Simulation summary

At the LDA level, rocksalt lithium bromide (space group No. 225) (remark: without LO-TO splitting) shows a highest Γ-point phonon frequency of 198 cm^-1. When LiBr (Fm-3m) is measured, the highest zone-centre phonon is 170 cm⁻¹ (film, far-infrared transmission).